First-principles data

## Cs2YAsSe [P-6m2], uniaxial [11-20] strain of +1.6%
PBEsol results
cell parameter a: 4.693 Å
length of lattice vector c: 10.99 Å
ρ_calc: 3.967 g/cm³
mean nearest-neighbour (NN) spacing: 3.109 Å
shortest As–X distance (X in the first shell): 2.728 Å
maximum distance from As to its first-shell neighbors: 2.733 Å

## CsKFe4As4 [Cmmm], uniaxial [100] strain of -1.5%
MACE-MPA-0 (machine-learned potential) results
total energy per atom referenced to zero strain: 1.329 meV atom⁻¹
σ (uniaxial, tension positive): -1.351 GPa

## PdNiSi2 [Pmn21], -3.6% equibiaxial strain in (010)
PBE results
D(E) averaged from about 0.2 eV below to about 0.2 eV above EF: 0.284 states/eV per atom

## NbWSe4, sheet, in-plane εxx = εyy = +0.5%
PBE results
work function φ: 5.4 eV

## ZnGeN2 [P3m1]
r2SCAN+D3(BJ) results
computed band gap Eg: 0.0 eV
expt.: ZnGeN2 (Pna21): band gap = 3.2 eV

## TaN [P-62m], uniaxial [0001] strain of -0.8%
PBEsol results
volume: 11 Å3/atom
expt.: unstrained TaN (P-62m): volume = 11.34 Å³/atom (diffraction)

## InScO3 [P3m1], +2.4% biaxial strain in the (11-20) plane, other dimensions held
r²SCAN results
remark: doubtful
harmonic mean of the directional hole effective masses: 1.211 m₀
total energy per atom referenced to zero strain: 12.32 meV atom⁻¹

## GaAs [P63/mmc], at 4 GPa
PBE+D3(BJ) results
volume: 18 Å3/atom
expt.: GaAs (F-43m) at ambient pressure: volume = 22.59 Å³/atom (diffraction)

## W2MoReS8 [P3m1], uniaxial [11-20] strain of -1.2%
PBE+D3(BJ) results
cell parameter a: 3.142 Å
length of lattice vector c: 24.12 Å
ρ_calc: 7.350 g/cm³
mean nearest-neighbour (NN) spacing: 2.398 Å
shortest W–X distance (X in the first shell): 2.401 Å
maximum distance from W to its first-shell neighbors: 2.410 Å

## LiZnN [F-43m], +0.8% equibiaxial strain in (110)
PBEsol results
ρ_calc: 4.939 g/cm³
mean nearest-neighbour (NN) spacing: 2.103 Å
shortest N–X distance (X in the first shell): 2.103 Å
maximum distance from N to its first-shell neighbors: 2.122 Å
out-of-plane strain ε⊥ for the (110) orientation: -0.431 %
expt.: unstrained LiZnN (antifluorite type, F-43m): density = 4.61 g/cm³

## CdHgSeTe [R3m]
PET-OMAD-S (machine-learned potential) results
total-energy difference E − E_I-4m2: 10.86 meV atom⁻¹

## cassiterite (SnO2), +2% equibiaxial strain in (110)
PBEsol results
total energy per atom referenced to zero strain: 14.26 meV atom⁻¹
mean in-plane normal stress in the tension-positive convention: 9.290 GPa

## geikielite (MgTiO3) [R-3], external pressure of 5 GPa
PBEsol results
relative volume change: -2.697 %

## ZrTi2VS8 [P2/m]
SevenNet-0 (machine-learned potential) results
E_f: -1.1 eV per atom

## Al2WHfN4 [P3m1]
PET-OMat-S (machine-learned potential) results
volume: 10 Å3/atom

## Ge4SSe2Te [Pm]
rev-vdW-DF2 results
cell parameter a: 4.466 Å
lattice parameter b: 3.920 Å
length of lattice vector c: 11.02 Å
ρ_calc: 5.236 g/cm³
mean nearest-neighbour (NN) spacing: 2.563 Å
β (conventional cell): 90.64 °

## Na2LiS3 [Amm2], -1% equibiaxial strain in (001)
RPBE results
effective mass of electrons: 0.33 m₀

## InGaP2 [P3m1]
r2SCANh results
computed band gap Eg: 1.6 eV
expt.: Ga0.5In0.5P (alloy, F-43m): band gap = 1.85 eV (direct)

## W3MoSe2Te6 [Pm], +1% equibiaxial strain in (001)
PBE+D3(BJ) results
cell parameter a: 6.307 Å
lattice parameter b: 3.440 Å
length of lattice vector c: 13.11 Å
ρ_calc: 9.174 g/cm³
mean nearest-neighbour (NN) spacing: 2.648 Å
shortest Te–X distance (X in the first shell): 2.686 Å

## MgAgAs-type LuAuSn, uniaxial [001] strain of -0.8%
PBE results
ρ_calc: 11.13 g/cm³
mean nearest-neighbour (NN) spacing: 2.876 Å
shortest Sn–X distance (X in the first shell): 2.876 Å
maximum distance from Sn to its first-shell neighbors: 2.876 Å
mean ε_trans: 0.262 %

## Hf5C2Ge2Sn [R3m]
PBEsol results
volume: 20 Å3/atom

## LuCrB4 [Pbam]
PBE results
volume: 9 Å3/atom

## WReS4 [P-6m2]
PBE+D3(BJ) results
E_f: -0.7 eV per atom

## ZrSnS3Se [P3m1], +1.5% equibiaxial strain in (0001)
rev-vdW-DF2 results
effective mass of electrons: 0.61 m₀